MnOTeU (P4/nmm) / r²SCAN+rVV10 / enthalpy of formation: -1.73 eV atom⁻¹
NaGd2CuS4 (Cmcm) / DFT (PBE) / enthalpy of formation: -1.63 eV atom⁻¹
Br2Cl3Cs3 (P4/mmm) / r2SCAN meta-GGA / cell volume per atom: 44.3 Å³ per atom
manganese monogermanide (MnGe) (P4/mmm) / r2SCAN meta-GGA / magnetization M: 0.00 μB/atom; vs expt.: MnGe (cubic B20 (FeSi type), P213): saturation moment per atom = 1 μB (ceramic, high-field magnetisation)